First-principles data

We ran r2SCAN on ε-Fe (moments aligned in the same direction) (remark: doubtful: it relaxed to a cell whose proportions differ from the given one's by over 8%) and found that its density of states within about 0.4 eV of the Fermi level is 0.991 states/eV per atom, its spin polarisation near the Fermi level is -73.13 % and its largest spin moment on one atom is 2.815 μB. In experiments on Fe (γ, Fm-3m), the ordered moment is 0.7 μB (for Fe, neutron diffraction).
When Mn3Pt4In (space group I4/mmm) is calculated with PBEsol (remark: not the ground state), the density is 14.64 g/cm³, the mean distance to the nearest neighbour is 2.697 Å, the lattice constant a is 4.059 Å, the lattice constant c is 14.60 Å and the mean distance from the Pt site to its 12 nearest neighbours is 2.776 Å.
We ran SevenNet-0 (machine-learned potential) on TaW6Cu (space group P4/mmm) and found that its bulk modulus is 283 GPa.
When SrPdF6 (space group R-3m) is calculated with HSE06, the theoretical smallest direct gap is 4.394 eV.
We ran PBEsol on TiSTe (space group P2/m) and found that its density of states within about 0.2 eV of the Fermi level is 0.357 states/eV per atom.
We ran r²SCAN+D3(BJ) on Hf3Ti2S5Se5 (space group Cm) ((010)-plane biaxial strain: -3%) and found that its longest distance from Se to its first shell of neighbours is 2.670 Å and its strain normal to the (010) plane is 0.917 %.
We ran HSE06 on KScBi2O6 (space group R3) (R3 order with 25% unlike pairs) and found that its theoretical band gap is 3.18 eV.
When P4Se2S3 (space group C2/c) (on the lattice of As4Se2S3) is calculated with r²SCAN+D3(BJ), the onset of strong absorption (10 per μm) is 1.599 eV, the reflectance at 589 nm is 27.56 %, the refractive index at 589 nm is 3.038, the refractive index at 193 nm is 2.039 and the extinction coefficient at 193 nm is 1.412.
When ZrMoSe4 (space group Cm) is calculated with rVV10, the density of states within about 0.2 eV of the Fermi level is 0.643 states/eV per atom.
We ran HSE03 on Na2Se5 (space group C2/m) (applied [001]–[010] shear of +1.5%) and found that its onset of strong absorption (10 per μm) is 1.792 eV, its reflectance at 589 nm is 39.02 %, its refractive index at 589 nm is 4.146, its extinction coefficient at 589 nm is 0.847, its refractive index at 193 nm is 1.435 and its extinction coefficient at 193 nm is 1.193.
When B2 ScSb is calculated with HSE06, the volume is 23.6 Å³/atom. Measurements on ScSb (Fm-3m) find a volume of 25.05 Å³/atom (diffraction).
We ran PET-MAD-S 1.6 (machine-learned potential) on LiAg2TaSe4 (space group I-4) and found that its lowest optical phonon at the zone centre (negative if imaginary) is 29.96 cm⁻¹.
We ran r2SCAN on Pd2PtC2 (space group C2) ((010)-plane biaxial strain: -1.5%) and found that its longest distance from Pd to its first shell of neighbours is 2.230 Å and its strain normal to the (010) plane is 2.280 %.
We ran PBEsol on RuRh2In3 (space group P4/mmm) and found that its volume is 16.2 Å³/atom.
When Sr2Pt3ZnSb4 (space group P-4m2) is calculated with r2SCAN, the formation energy is -0.78 eV/atom.
We ran MACE-MPA-0 (machine-learned potential) on Ba3Bi2N7 (space group I4/mmm) and found that its lowest optical phonon at the zone centre (negative if imaginary) is -115.2 cm⁻¹.